DFT results

GGA-PBE gives L21 Co2ZrAl a highest magnetic moment on any atom of 0.63 μB, a magnetisation μ0M of 0.21 T, a Fermi-level spin polarization magnitude of 99 % and an energetic preference for ferromagnetism over the lowest-lying alternative ordering of 13 meV per magnetic atom. In the lab, it shows a saturation moment per atom of 0.15 μB (L2_1).

HSE predicts that Nb(BO3)(TeO3) in Pc has a computed minimum direct energy gap of 4.49 eV, a density of 3.93 g/cc and a formation energy with respect to competing phases of 44 meV atom⁻¹.

GGA-PBE predicts that YOI in P4/nmm has a computed minimum direct energy gap of 3.86 eV.

r²SCAN predicts that BaMnON in Cmcm has an atomic volume of 16.7 Å^3/atom.

r²SCAN predicts that SrNi12B6 in R-3m has a density of 7.39 g/cc, a cohesion energy of 5.34 eV per atom and an electronic density of states at the Fermi level N(EF) of 0.47 per eV per atom.

r²SCAN predicts that CuMn2F6 in P321 has a highest magnetic moment on any atom of 4.23 μB, a magnetisation μ0M of 0.60 T and an energetic preference for ferromagnetism over the lowest-lying alternative ordering of -2.6 meV per magnetic atom.

r2SCAN+D4 gives GeCl4 in P21/c a net spin moment of 0.00 μ_B/atom.

r²SCAN gives ScHfCuZn in P4/nmm a density of 8.37 g/cc, a cohesion energy of 4.18 eV per atom and an electronic density of states at the Fermi level N(EF) of 0.766 per eV per atom.

GGA-PBE gives TbBS3 in Pna21 (remark: 4f levels left out) a computed band gap of 2.31 eV.

r²SCAN predicts that KLiS in P4/nmm has an atomic volume of 21.5 Å^3/atom.

r²SCAN predicts that KFe2S3 in Cmcm has a formation enthalpy of -0.91 eV per atom.

r2SCAN+rVV10 gives NaRh2As2 in I4/mmm a formation enthalpy of -0.59 eV per atom.

r²SCAN gives LiLa5S8 in I-4 a net spin moment of 0.00 μ_B/atom.

r²SCAN predicts that Sr2CuAlO4 in P4/mmm has an atomic volume of 13.6 Å^3/atom.

r²SCAN predicts that Ca2MnO4 in Cmce has a highest magnetic moment on any atom of 2.38 μB, a magnetisation μ0M of 0.00 T and an energetic preference for ferromagnetism over the lowest-lying alternative ordering of -48 meV per magnetic atom. Measurements on Ca2MnO4 (I41/acd) find an ordered moment of 2.6 μB (for Mn, 1.5 K, neutron powder diffraction).

r²SCAN gives inverse spinel Co2MnO4 in Imma an atomic volume of 10.1 Å^3/atom.

r²SCAN predicts that TlF3 in Pm-3m has a density of 5.43 g/cc, a formation energy with respect to competing phases of 72 meV atom⁻¹ and a cohesion energy of 3.11 eV per atom. Measurements on TlF3 (Pnma) find a density of 8.65 g/cm³ (298 K).

GGA-PBE gives Mg3Pd in Cmcm a bulk modulus B0 of 54 GPa.

r²SCAN gives Fe3CoSi4 in R3 a density of 6.51 g/cc, a formation energy with respect to competing phases of -2 meV atom⁻¹, a cohesion energy of 5.01 eV per atom and an electronic density of states at the Fermi level N(EF) of 0.40 per eV per atom.

r²SCAN predicts that Ni2MnSe2 in Immm has a computed band gap of 0.00 eV.

GGA-PBE gives MnFe3Co2Si2 in P-4m2 an atomic volume of 11.0 Å^3/atom.

r2SCANh gives Cu2GaAlSe4 in I-4 a computed band gap of 1.71 eV. In experiments on CuAl0.5Ga0.5Se2 (alloy), the band gap is 2.21 eV (single crystal, 10 K, from A exciton series, wavelength-modulated reflectivity).

GGA-PBE gives YB2C2 in Pbam a net spin moment of 0.00 μ_B/atom.

r²SCAN predicts that ottemannite (Sn2S3) has a net spin moment of 0.00 μ_B/atom.